DFT results

formula  space group  system  theory  volume [A^3/atom]  measured
L10 NiPt  P4/mmm  -  PBEsol  12.8  -
SnK2Cl6  Fm-3m, cubic  under an applied pressure of 1 GPa  SevenNet-l3i5 (machine-learned potential)  27.8  SnK2Cl6 (Fm-3m) at ambient pressure: volume 27.64 Å³/atom (diffraction)